With rVV10, we obtain for triclinic CuC2N2S2 [#2] a volume of 17 Å³ per atom. In the lab, CuC2N2S2 (P-1) shows a volume of 17.25 Å³/atom (300 K, diffraction).
With hybrid DFT (HSE06), we obtain for tetragonal MgZnY4Sc2N2 [#139] a density of states within about 0.4 eV of the Fermi level of 0.450 states/eV per atom, a shear modulus (Hill average) of 63.30 GPa, a Young's modulus (Hill average) of 153.0 GPa, a highest zone-centre vibration of the computed cell of 513.4 cm⁻¹, a Poisson's ratio (Hill average) of 0.209 and a longitudinal speed of sound in a polycrystal of 6.190 km/s.
With DFT-PBEsol, we obtain for orthorhombic ScZrSiGeAs2 [#25] a density of states within about 0.4 eV of the Fermi level of 0.516 states/eV per atom, a highest zone-centre vibration of the computed cell of 297.9 cm⁻¹ and an energy of mixing from ScZrGe2As2 and ScZrSi2As2 in the P4mm structure of 4.260 meV/atom.
With PBEsol+SOC, we obtain for tetragonal AgCuAsO4 [#82] (+4.5% shear strain between [100] and [001]) a net moment of 0.1 μB per atom.